Simulation summary

We ran PBEsol on SrCaPdGa (space group Amm2) (remark: without LO-TO splitting) and found that its highest optical phonon frequency at Γ is 199 cm-1.

When orthorhombic Rh3Pd3Zn3InGa2 (space group Cmm2, #35) (under 4 GPa pressure) is calculated with r2SCAN (remark: without LO-TO splitting), the highest optical phonon frequency at Γ is 245 cm-1.

When rhombohedral V2GeO (space group R3m, #160) is calculated with HSE06 (remark: doubtful: the cell isn't fully relaxed; without LO-TO splitting), the highest optical phonon frequency at Γ is 515 cm-1.

We ran MACE-MPA-0+D3(BJ) (machine-learned potential) on monoclinic ZrS3 (zirconium trisulphide) (space group P2_1/m, #11) (uniaxial strain ∥ [100]: +2.25%) (remark: without LO-TO splitting) and found that its highest optical phonon frequency at Γ is 495 cm-1. As measured, unstrained ZrS3 (P21/m) has a highest zone-centre phonon of 529 cm⁻¹ (298 K, Ag mode, Raman).

We ran SevenNet-l3i5 (machine-learned potential) on CaRuNiGa2 (space group I-4m2) (remark: without LO-TO splitting) and found that its highest optical phonon frequency at Γ is 262 cm-1.

We ran PBEsol on monoclinic LaCuSnS3 (lanthanum copper tin sulfide) (space group P2_1/m, #11) (remark: without LO-TO splitting) and found that its highest optical phonon frequency at Γ is 289 cm-1.

When hexagonal Cs3AsO4 (cesium orthoarsenate) (space group P6_3, #173) (cell parameters taken from Tl3AsO4) is calculated with r2SCAN (remark: without LO-TO splitting), the highest optical phonon frequency at Γ is 809 cm-1.

We ran PBEsol on tetragonal WGe2 (tungsten digermanide) (space group I4/mmm, #139) (remark: without LO-TO splitting) and found that its highest optical phonon frequency at Γ is 269 cm-1.

When tetragonal CsNaCdTe2 (cesium sodium cadmium telluride) (space group I-4m2, #119) is calculated with PET-OMat-S (machine-learned potential) (remark: without LO-TO splitting), the highest optical phonon frequency at Γ is 195 cm-1.

When monoclinic SrGeV2O8 (space group C2/m, #12) is calculated with PBEsol (remark: without LO-TO splitting), the highest optical phonon frequency at Γ is 959 cm-1.

We ran r2SCAN on orthorhombic VWRhPt intermetallic (space group Pmmm, #47) (remark: without LO-TO splitting) and found that its highest optical phonon frequency at Γ is 236 cm-1.

We ran HSE06 on cubic InYCu4 intermetallic (space group F-43m, #216) (remark: without LO-TO splitting) and found that its highest optical phonon frequency at Γ is 252 cm-1.

When GaAs (gallium(III) arsenide) is calculated with optPBE-vdW (remark: without LO-TO splitting), the highest optical phonon frequency at Γ is 249 cm-1. In the lab, GaAs (F-43m) shows a highest zone-centre phonon of 269.1 cm⁻¹ (polycrystal, 295 K, micro-Raman).

We ran PBEsol on orthorhombic InGa3Al2P6 (indium gallium aluminum phosphide) (space group C222, #21) (remark: without LO-TO splitting) and found that its highest optical phonon frequency at Γ is 428 cm-1.

When TaPtSe3Te (space group Cm) (-2.4% biaxial strain in the (100) plane) is calculated with r²SCAN+D3(BJ) (remark: without LO-TO splitting), the highest optical phonon frequency at Γ is 265 cm-1.

When rhombohedral Pb3SnTe4 (lead tin telluride) (space group R-3m, #166) is calculated with r2SCAN (remark: without LO-TO splitting), the highest optical phonon frequency at Γ is 126 cm-1. As measured, Sn0.25Pb0.75Te (alloy, Fm-3m) has a highest zone-centre phonon of 35.7 cm⁻¹ (film, 300 K, infrared reflectivity).

When cubic TiMo2Ru intermetallic (space group F-43m, #216) (under 9 GPa pressure) is calculated with HSE06 (remark: without LO-TO splitting), the highest optical phonon frequency at Γ is 276 cm-1.

When cubic SrIn5 intermetallic (space group F-43m, #216) is calculated with PET-OMAD-S (machine-learned potential) (remark: without LO-TO splitting), the highest optical phonon frequency at Γ is 171 cm-1.

We ran HSE06 on rhombohedral CaMn3O6 (calcium manganese oxide) (space group R3, #146) (remark: without LO-TO splitting) and found that its highest optical phonon frequency at Γ is 700 cm-1.

We ran PBEsol on cubic K3NbS4 (potassium niobium sulfide) (space group I-43m, #217) (remark: without LO-TO splitting) and found that its highest optical phonon frequency at Γ is 414 cm-1.

When monoclinic MgWSe4 (magnesium tungsten selenide) (space group P2/c, #13) is calculated with PBEsol (remark: without LO-TO splitting), the highest optical phonon frequency at Γ is 268 cm-1.

We ran HSE06 on orthorhombic ReIr5 intermetallic (space group Cmmm, #65) (+1.5% biaxial strain parallel to (001)) (remark: without LO-TO splitting) and found that its highest optical phonon frequency at Γ is 209 cm-1.

We ran PET-OMAD-S (machine-learned potential) on tetragonal La2Pd2PBiO2 (space group P4mm, #99) (under 5 GPa pressure) (remark: without LO-TO splitting) and found that its highest optical phonon frequency at Γ is 351 cm-1.

We ran PBEsol on monoclinic LiSbS (space group C2/m, #12) (under 3 GPa pressure) (remark: without LO-TO splitting) and found that its highest optical phonon frequency at Γ is 462 cm-1.